OsAs$_4$ (#12) by DFT-r2SCAN → max. principal κ$_L$ (300 K, BTE, r2SCAN) 31.09 W/(m·K)
Na$_2$SiS$_3$ (#36) by AMSET without the carriers' screening of phonons (r2SCAN's bands fitted to HSE06's, with spin-orbit coupling) → polar optical phonon (POP) fraction of intrinsic electron scattering at 600 K 96 %, AMSET n-type PF_best/PF_worst at 600 K and the optimal doping for the best axis 3.8, peak n-type thermoelectric power factor S²σ at 600 K along the most favorable axis, from AMSET 7.4 μW/(cm K²), n-type electrical conductivity from AMSET at a carrier density of 10¹⁹ cm⁻³ and T = 600 K 4 S/cm, electron drift mobility μ computed using AMSET at a carrier density of 10¹⁹ cm⁻³ and 600 K 3 cm²/(V s)
AlSb (F-43m) by DFT-HSE06 → a-axis lattice thermal conductivity at 300 K (BTE, HSE06) 60.56 W/(m·K), lattice thermal conductivity along the b axis at 300 K from the Boltzmann transport equation with HSE06 60.56 W/(m·K), lattice thermal cond. κ$_{latt}$ ∥ c (T = 300 K, HSE06, Boltzmann eq.) 60.56 W/(m·K), phonon mean free path at which the normalized cumulative κ$_L$ reaches 0.5 (BTE with HSE06, T = 300 K) 339.1 nm, average lattice thermal conductivity without isotope scattering at 300 K from the Boltzmann transport equation using HSE06 63.81 W/(m·K), four-phonon scattering fraction for heat-carrying phonons at 300 K (BTE, HSE06) 22.8 %; vs experiment: thermal conductivity = 60 W/(m K) (sphalerite, 300 K), thermal conductivity = 56 W/(m K) (300 K)
TiGd$_2$O$_5$ (#62) by DFT-HSE06 → calculated min. direct gap 5.25 eV
beta-Nb$_2$N(11-21) surface by DFT-r2SCAN → surface energy per unit area 2.36 J/m2
delafossite AgLuO$_2$ by r2SCANh → optical dielectric constant 4.51, minimum optical phonon frequency at q = 0 76 cm⁻¹, maximum zone-center phonon frequency with LO-TO splitting 650 cm⁻¹
β-VTeO4 (P21/c) by DFT-r2SCAN (remark: the magnetic order is undecided) → magnetization M 0.17 Bohr magnetons per atom
RuNi$_3$Si$_2$(210) surface (#11), spin polarization neglected by DFT-r2SCAN → vacuum work function 4.98 eV
CuLuO$_2$ (#166) by r2SCANh → cell volume per atom 14.4 Å3/atom
Heusler MnCo$_2$Si(111) surface (#225) by DFT-r2SCAN → surface energy per unit area 2.81 J/m2
Sn$_2$CaO$_3$ (#62) by DFT-r2SCAN → G 16 GPa, E 40 GPa
CaO by a thermal average over PBEsol's bands (fitted to HSE06's) → n-type conductivity effective mass from HSE06 bands 0.558 mₑ
Pd$_3$Mg$_2$Sc$_3$(104) surface (#123) by DFT-r2SCAN → surface energy per unit area 1.18 J/m2
AlMg$_2$CuSe$_4$(110) surface (#31) by DFT-r2SCAN → valence band maximum below the vacuum level 5.37 eV
SnCdCu$_2$Te$_2$Se$_2$ (#42), temperature: 300 by DFT-HSE06 → lattice thermal conductivity along the most conductive direction at 300 K from the Boltzmann transport equation with HSE06 4.18 W/(m·K), average lattice thermal conductivity without isotope scattering at 300 K from the Boltzmann transport equation using HSE06 3.95 W/(m·K), four-phonon scattering fraction for heat-carrying phonons at 300 K (BTE, HSE06) 16.1 %, phonon mean free path at which the normalized cumulative κ$_L$ reaches 0.5 (BTE with HSE06, T = 300 K) 141.4 nm, a-axis lattice thermal conductivity at 300 K (BTE, HSE06) 4.18 W/(m·K), lattice thermal conductivity along the b axis at 300 K from the Boltzmann transport equation with HSE06 3.98 W/(m·K)
AlGa$_3$Sb$_4$ (#215) by DFT-HSE06 → magnetization M 0.00 Bohr magnetons per atom
Ti$_3$O$_3$N$_2$ (#63) by DFT-r2SCAN → heat of formation -2.60 eV/atom
In3AsSe3 (Cm), (20-1) surface by r2SCAN+rVV10 (remark: may be polar) → surface energy per unit area 0.57 J/m2
Cu$_2$CaO$_4$ (#88), temperature: 300, carriers: holes, doping: 19 by r2SCAN+U → AMSET hole mobility along the second-best axis at 300 K 5 cm²/(V s), fraction of hole scattering due to polar phonons in the pure crystal at 300 K 84 %, polar optical phonon scattering rate of holes in the pure crystal at 300 K 53.9 per ps, hole mobility at p = 10¹⁹ cm⁻³ and 300 K (AMSET) 2 cm²/(V s), AMSET electrical conductivity at 300 K for a hole concentration of 10¹⁹ cm⁻³ 3 S/cm, maximum p-type power factor along the best axis at 300 K from AMSET 9.1 μW/(cm K²)
AgTa2Te4 (Pm) by r2SCAN+rVV10 → compression modulus 59 GPa
Al$_2$Ca$_3$As$_4$ (#15) by r2SCAN+rVV10 → magnetization M 0.00 Bohr magnetons per atom
BeSiAsP(012) surface (#24) by DFT-r2SCAN → surface energy per unit area 1.13 J/m2
Ga$_2$Fe$_4$Mn$_2$C (#123) by r2SCAN+DMFT at 600 K with a fixed double counting, paramagnetic, with an assumed rate for phonons → DMFT-calculated specific electrical resistance at 600 K 147 μΩ cm, paramagnetic DMFT Seebeck coefficient at 600 K 4 μV/K
ZrTe (#187) by r2SCAN+rVV10 → cell volume per atom 24.0 Å3/atom; vs experiment: volume = 23.68 Å³/atom (diffraction)
weberite Sr$_2$Sb$_2$O$_7$ by r2SCAN+U → cell volume per atom 13.6 Å3/atom
Sn$_3$Rh$_4$As (#146) by DFT-r2SCAN → calculated bandgap energy 0.00 eV
Be$_2$TlRb$_3$F$_8$ (#164) by r2SCAN0 → optical dielectric constant 2.06, minimum optical phonon frequency at q = 0 -62 cm⁻¹, maximum zone-center phonon frequency with LO-TO splitting 946 cm⁻¹
tetragonal spinel Cr$_2$CuO$_4$, gap: own, wavelength: 193, period: 100, width: 30, height: 150 by Meep, on r2SCAN+U → wire-grid polarisation extinction ratio for 193 nm light 37.8 dB, wire-grid transmission for the passed polarisation at 193 nm 25 %
MgCa$_3$Te$_4$ (#166), temperature: 500 by Boltzmann equation in r2SCAN → BTE-calculated mean phonon thermal conductivity κ$_{ph}$ at 500 K using the r²SCAN functional 1.89 W/(m·K), minimum principal component of κ$_{ph}$(500 K) from the BTE at the r²SCAN level 1.77 W/(m·K), max-to-min anisotropy ratio of the phonon thermal conductivity at 500 K from r²SCAN BTE calculations 1.21, average phonon linewidth-to-frequency ratio at 500 K from the Boltzmann transport equation with r2SCAN 6.89 %, off-diagonal share of the lattice thermal conductivity at 500 K from r2SCAN Boltzmann transport 13.44 %
Co$_4$GdB$_4$ (#137) by DFT-r2SCAN → cell volume per atom 9.7 Å3/atom
Ir$_2$Ru (#71) by DFT-r2SCAN → magnetization M 0.00 Bohr magnetons per atom
24R-SiC by DFT-r2SCAN → heat of formation -0.30 eV/atom; vs experiment: SiC (F-43m): formation enthalpy = -73.1 kJ/mol (give or take 0.033, at 298 K)